Calculated properties

Q: What does r2SCAN+rVV10 give for BeSiN2 (Pmc21)?
A: The volume per atom is 8.3 Å^3/atom.
Experiment gives BeSiN2 (Pna21) a volume of 8.36 Å³/atom (diffraction).

Task: estimate the r2SCAN+rVV10 result for Rb2Mg3Te4 (Ibam).
Answer: mass density 3.92 g cm⁻³, energy above the convex hull of competing phases -32 meV/atom and energy of cohesion 3.08 eV atom⁻¹